First-principles data

PET-OMAD-S (machine-learned potential) run on In2GaAlP4 (space group Cm) finished: cell volume per atom = 22.7 Å³/atom
DFT-PBE run on SnTl₂F₆ (space group P3̄m1, no. 164) finished: cell volume per atom = 18.4 Å³/atom
DFT-r2SCAN run on Li₄SeSO₈ (space group P1̄, no. 2) finished: cell volume per atom = 12.2 Å³/atom
EAM (force field) run on FeNiCo₂ (space group P4/mmm, no. 123) finished: cell volume per atom = 11.2 Å³/atom
DFT-PBE run on Li4CaB2O6 (space group Pnnm) finished: cell volume per atom = 10.2 Å³/atom
DFT-PBE run on Hf₂CN (space group C2/m, no. 12) finished: cell volume per atom = 12.2 Å³/atom
DFT-PBEsol run on SnTiBa₂O₆ (space group P4/mmm, no. 123) finished: cell volume per atom = 13.3 Å³/atom
DFT-PBE run on T′-CuNd₂O₄ (space group I4/mmm, no. 139) finished: cell volume per atom = 13.4 Å³/atom; vs measured: volume = 13.53 Å³/atom (diffraction)
DFT-PBE run on Ga₉Nb₂Zr (space group C2/m, no. 12) finished: cell volume per atom = 16.7 Å³/atom
MACE-MPA-0 (machine-learned potential) run on HgGaAlO4 (space group R3m) finished: cell volume per atom = 11.8 Å³/atom
MACE-MPA-0 (machine-learned potential) run on AlSc₂YN₄ (space group P2/m, no. 10) finished: cell volume per atom = 11.6 Å³/atom
PW91 run on Ge₅C₃ (space group P4̄3m, no. 215) finished: cell volume per atom = 15.1 Å³/atom
PET-OMAD-S (machine-learned potential) run on SnSi2Ge3C6 (space group Cm) finished: cell volume per atom = 12.0 Å³/atom
SevenNet-0+D3(BJ) (machine-learned potential) run on Hg₅CdSe₆ (space group Pm, no. 6) finished: cell volume per atom = 29.5 Å³/atom
MACE-MPA-0 (machine-learned potential) run on Mg₄Na₄Sb₃P (space group Cm, no. 8) finished: cell volume per atom = 31.0 Å³/atom
PET-OMat-S (machine-learned potential) run on Hf4ZrTiN6 (space group C2/m) finished: cell volume per atom = 11.5 Å³/atom
rev-vdW-DF2 run on BN (space group P-6m2) finished: cell volume per atom = 8.8 Å³/atom; vs measured: BN (F-43m): volume = 5.91 Å³/atom (diffraction)
SevenNet-0 (machine-learned potential) run on SnAu₃Li₂ (space group C2/m, no. 12) finished: cell volume per atom = 17.8 Å³/atom
PBE+D3(BJ) run on GaInSe₂ (space group C2/m, no. 12) finished: cell volume per atom = 24.5 Å³/atom
MACE-MPA-0 (machine-learned potential) run on Ni₄PdCo₂ (space group C2/m, no. 12) finished: cell volume per atom = 11.7 Å³/atom
CHGNet 0.3.0 (machine-learned potential) run on Hf₄C₃N (space group Pm3̄m, no. 221) finished: cell volume per atom = 12.3 Å³/atom
PET-OMAD-S (machine-learned potential) run on ZnGeTe3 (space group Pm) finished: cell volume per atom = 27.6 Å³/atom
DFT-r2SCAN run on GeSi₃ (space group Cmcm, no. 63) finished: cell volume per atom = 20.7 Å³/atom
DFT (LDA) run on PbK₂PCl (space group Cmmm, no. 65) finished: cell volume per atom = 30.6 Å³/atom
DFT-PBE run on Ba₂OS (space group P3m1, no. 156) finished: cell volume per atom = 34.8 Å³/atom
MACE-MPA-0 (machine-learned potential) run on AlTh₂ (space group I4/mcm, no. 140) finished: cell volume per atom = 28.0 Å³/atom
PET-OMat-S (machine-learned potential) run on diamond cubic Si finished: cell volume per atom = 20.4 Å³/atom; vs measured: volume = 20.02 Å³/atom (diffraction)
optB88-vdW run on KBa (space group Pm-3m) finished: cell volume per atom = 58.6 Å³/atom
DFT-PBEsol run on zinc blende ZnSe (space group F4̄3m, no. 216) finished: cell volume per atom = 22.4 Å³/atom; vs measured: volume = 22.76 Å³/atom (diffraction)
PET-OMat-S+D3(BJ) (machine-learned potential) run on As₂Sb₂Se₂STe₃ (space group P1̄, no. 2) finished: cell volume per atom = 26.5 Å³/atom
DFT-PBEsol run on vacancy-ordered double perovskite Rb2TiCl6 (space group Fm-3m) finished: cell volume per atom = 27.0 Å³/atom; vs measured: volume = 27.13 Å³/atom (diffraction)
DFT-PBEsol run on GaCoHf (space group P6̄2m, no. 189) finished: cell volume per atom = 14.9 Å³/atom